formula  space group  method  remark  result  experiment
tetragonal AlTlNa2Te4  I-42m  r2SCAN+rVV10  without LO-TO splitting  highest zone-center phonon 299 cm⁻¹  -
trigonal GaSrGeH  P3m1  DFT-HSE06  -  calculated least direct gap 1.24 eV; density 4.98 g/cm³; energy above competing phases -53 meV/atom  -
rhombohedral sodium iodide  R-3m  r2SCAN+rVV10  -  formation energy -1.5 eV per atom  NaI (Fm-3m): formation enthalpy -287.7 kJ/mol (compiled standard enthalpy)
hexagonal BaLiAs  P-6m2  the Wannier-Mott model (on r2SCAN's masses and permittivity)  -  radius of the exciton by the Wannier-Mott model 34.9 Å; binding energy of the exciton by the Wannier-Mott model 0.026 eV  -